Experimentally, CdTe (F-43m) has a volume of 34.01 Å³/atom (diffraction). PBEsol+D3(BJ) predicts that cadmium(II) telluride (R3m) has a volume of 33.5 Å³/atom.

rev-vdW-DF2 gives SrCu2Te2 (I4/mmm) (-2.4% uniaxial strain along [100]) a volume of 24.4 Å³/atom.

When SrO2 (I4/mmm) is measured, the volume is 13.76 Å³/atom (diffraction). PBEsol predicts that SrO2 (P42/mnm) has a volume of 14.9 Å³/atom.

PET-OMat-S+D3(BJ) (machine-learned potential) predicts that SrZnAsI (R-3m) has a volume of 29.2 Å³/atom.

Experimentally, unstrained Mg2Si (Fm-3m) has a volume of 21.34 Å³/atom (diffraction). B3LYP gives cubic dimagnesium silicide (+1.5% biaxial strain in the (110) plane) a volume of 22.0 Å³/atom.

Measurements on Ag2SO4 (Fddd) find a volume of 13.40 Å³/atom (diffraction). r2SCAN predicts that thenardite-type disilver sulfate has a volume of 13.6 Å³/atom.

As measured, Pd (Fm-3m) has a volume of 14.75 Å³/atom (diffraction). PET-MAD-S 1.6 (machine-learned potential) predicts that Pd (Fm-3m) has a volume of 14.9 Å³/atom.

r2SCAN+rVV10 predicts that GaPbS (R-3m) has a volume of 25.2 Å³/atom.